{"formula": "hexagonal WSeTe", "sg": "P-6m2", "xc": "vdW-DF-cx", "computed bandgap [eV]": 0.6}
{"formula": "thallium indium disulfide-III", "case": "+2% equibiaxial strain in (11-20)", "xc": "PW91", "computed bandgap [eV]": 0.4, "lab value": "unstrained TlInS2 (layered, C2/c): band gap 2.28 eV (fundamental absorption edge)"}
{"formula": "tetragonal BaSnO2", "sg": "P4mm", "case": "-2.25% equibiaxial strain in (001)", "xc": "HSE03", "computed bandgap [eV]": 1.5}
{"formula": "monoclinic Cu2H2OS", "sg": "Pm", "case": "+1.6% equibiaxial strain in (001)", "xc": "HSEsol", "computed bandgap [eV]": 1.3}
{"formula": "monoclinic Na8Ti3SnO12", "sg": "C2", "case": "pressurized to 2 GPa", "xc": "HSE03", "computed bandgap [eV]": 4.5}
{"formula": "NbVC", "sg": "P3m1", "case": "+4.5% biaxial strain in the (11-20) plane, other dimensions held", "xc": "PBE", "computed bandgap [eV]": 0.0}
{"formula": "SnZr3O8", "sg": "Amm2", "xc": "PBEsol", "computed bandgap [eV]": 3.0}
{"formula": "Mo", "sg": "P6/mmm", "xc": "LDA (VWN)", "computed bandgap [eV]": 0.0, "lab value": "Mo (phase not stated): band gap 0 eV (a metal, no gap)"}
{"formula": "rhombohedral Al3GaS6", "sg": "R3", "case": "+0.75% axial strain in the [0001] direction", "xc": "HSE06@PBE", "computed bandgap [eV]": 2.7}
{"formula": "tetragonal LiBiHf2O6", "sg": "P4/mmm", "xc": "r2SCAN", "computed bandgap [eV]": 2.4}
{"formula": "Ga4Al2P3As3", "sg": "Pm", "xc": "r2SCAN0", "computed bandgap [eV]": 2.7}
{"formula": "hexagonal WMo3S8", "sg": "P-6m2", "xc": "HSE06@PBE", "computed bandgap [eV]": 1.4}